Computed values

As measured, Lu2WO6 (P2/c) has a volume of 11.96 Å³/atom (300 K, diffraction). We ran HSE06 on Lu2WO6 [P2/c] and found that its V/N is 12.0 Å³/atom.
We ran r2SCAN+rVV10 on monoclinic Fe3Co7 [C2/m] and found that its Ep,mid/Ep,max of the three principal plasma energies is 0.97, its flat-surface absorptance averaged over the solar spectrum is 33 %, its visible light transmittance of a film 10 nm thick is 26 %, its localised surface plasmon Q factor (−ε1/ε2) for 633 nm light is 0.08, its 633 nm reflectivity is 52 % and its reflectance difference between polarizations at 633 nm is 1 points.
When orthorhombic NaYGeO4 [Pnma] is calculated with an independent-particle absorption spectrum (r2SCAN, shifted to HSE06's gap), the computed absorption onset relative to the band gap is 0.25 eV, the optical anisotropy Δn (589 nm) is 0.029 and the index of refraction at 589 nm is 1.74.
We ran r2SCAN, with independent particles on hexagonal Zr3Al3C5 [P63/mmc] and found that its extinction coefficient k of the film at 365 nm is 1.47 and its index of refraction of the film at 365 nm is 3.09.
When trigonal Fe10Al6B [P-31m] is calculated with PBEsol, the average transport spin polarization P (phonon scattering only) is 81 %, the highest spin polarisation of the phonon-limited conductivity along any direction is 84 %, the absolute value of the average spin polarisation of the phonon-limited current is 81 % and the e-ph-limited resistivity at 300 K, minimised over current direction is 34.56 μΩ cm.
We ran r2SCAN on monoclinic CaCoSi2 [P21/m] and found that its computed electronic band gap is 0.00 eV.
We ran r2SCAN+rVV10 on hexagonal LaRhSn [P-62m] and found that its formation energy per atom is -0.95 eV per atom.
We ran r2SCAN on orthorhombic Y4CN(211) [Imma] and found that its γ_surf is 1.20 J m⁻².
We ran HSE06 on monoclinic LaB3O6 [C2/c] and found that its lattice thermal conductivity (LTC) along the highest-LTC direction, HSE06-BTE, 300 K is 9.28 W/m·K.
As measured, AgCd2GaS4 (Pmn21) has a density of 4.7557 g/cm³ (orthorhombic, X-ray density). We ran r2SCAN on wurtz-stannite AgCd2GaS4 and found that its mass per unit volume is 4.70 g cm⁻³, its decomposition energy ΔEd (compound minus competing phases) is -1 meV/atom and its cohesive energy is 3.17 eV per atom.
We ran r2SCAN on orthorhombic Nd2MgO4 [Pnma] (remark: without LO-TO splitting) and found that its maximum zone-center phonon frequency (no LO-TO splitting) is 677 cm⁻¹.
We ran HSE06 on orthorhombic CuScSnS3 [Pnma] and found that its computed direct band gap is 2.08 eV, its computed SOC-corrected band gap is 1.67 eV, its mass per unit volume is 4.54 g cm⁻³ and its decomposition energy ΔEd (compound minus competing phases) is 54 meV/atom.
When orthorhombic Ta13W3 [Amm2] is calculated with r2SCAN, the V/N is 17.6 Å³/atom.
Measurements on GdScO3 (Pnma) find a refractive index of 2.17 (film, ellipsometry at 400 nm). We ran HSE06, on the structure from r2SCAN, of the electrons alone, at long wavelengths on perovskite GdScO3 and found that its refractive index from the HSE06 hybrid functional is 2.051 and its birefringence Δn calculated with HSE06 is 0.049.
When Sc3AsTe3 [Pm-3m] (temperature: 300) is calculated with Boltzmann equation in r2SCAN+rVV10 (remark: without scattering by electrons; metallic, and in good metals electrons carry most of the heat; the lattice part leaves out scattering by electrons, so may be too high), the mean phonon thermal conductivity κph at 300 K calculated using r2SCAN with van der Waals corrections is 6.01 W/m·K, the lattice thermal conductivity along the least conductive direction at 300 K (BTE, r2SCAN) is 6.01 W/m·K and the highest-to-lowest directional ratio of lattice thermal conductivity κl at 300 K obtained by solving the BTE with r2SCAN force constants is 1.00.
We ran Boltzmann equation in r2SCAN on CaPo [Fm-3m] and found that its off-diagonal share of the lattice thermal conductivity at 300 K from r2SCAN Boltzmann transport is 0.65 %, its highest-to-lowest directional ratio of lattice thermal conductivity κl at 300 K obtained by solving the BTE with r2SCAN force constants is 1.00, its lattice thermal conductivity along the least conductive direction at 300 K (BTE, r2SCAN) is 8.05 W/m·K, its r2SCAN BTE mode-averaged phonon linewidth normalized by frequency at 300 K is 2.23 % and its isotropic average of the lattice thermal conductivity tensor at 300 K (Boltzmann transport, r2SCAN meta-GGA) is 8.05 W/m·K.
When trigonal Y3MgAl2 [P-3m1] is calculated with r2SCAN+rVV10, the photon-energy span of the hyperbolic band is 0.00 eV, the CIE 1976 a,b chroma is 1, the CIELAB lightness is 81, the CIELAB red–green component is 1, the CIE b* is 0.0 and the lowest plasma energy ħω_p over all polarisations is 2.59 eV.
When 3R-CaGe2 [R-3m] is calculated with rev-vdW-DF2, the net magnetization is 0.00 Bohr magnetons per atom.
When orthorhombic Sc5Rh4Si6(010) [Immm] is calculated with r2SCAN+rVV10, the γ_surf is 1.96 J m⁻².
As measured, Y2O3 (Ia-3) has a thermal conductivity of 13.5 W/(m K) (approximate value). We ran Boltzmann equation in the hybrid HSE06 on A-type Y2O3 [P-3m1] (temperature: 300) and found that its HSE06-BTE ⟨κl⟩ at 300 K is 5.08 W/m·K, its κL along the lowest-κ direction at 300 K (HSE06, BTE) is 5.03 W/m·K, its κL anisotropy (max/min) at 300 K from the HSE06 phonon BTE is 1.01, its mean ratio of phonon linewidth to phonon frequency at 300 K from the Boltzmann equation with HSE06 force constants is 3.93 % and its wave-like tunneling fraction of κL at 300 K from the Boltzmann transport equation with HSE06 is 7.38 %.
We ran Boltzmann equation in r2SCAN+U on trigonal CaCo2F6 [P-31m] and found that its proportion of κ_lat due to intermode phonon tunnelling at 300 K (Boltzmann transport, r²SCAN+U) is 7.16 % and its r2SCAN+U average phonon linewidth-to-frequency ratio at 300 K is 2.4 %.
We ran r2SCAN+rVV10 on ScTiSb [I4/mmm] and found that its elastic shear modulus is 54 GPa and its E is 137 GPa.
We ran r2SCAN+U with independent particles and r2SCAN+U's gap on hexagonal Mg2V3O8 [P63mc] and found that its variation of the optical absorption onset with polarisation is 0.64 eV, its ion-clamped dielectric constant within the independent-particle approximation (IPA) is 6.40, its optical absorption coefficient α at 589 nm is 3.43 per μm and its theoretical maximum solar cell efficiency for a film 30 nm thick is 7.54 %.
We ran HSE06 on tetragonal Ga2MoO6 [P42/mnm] and found that its V/N is 10.3 Å³/atom.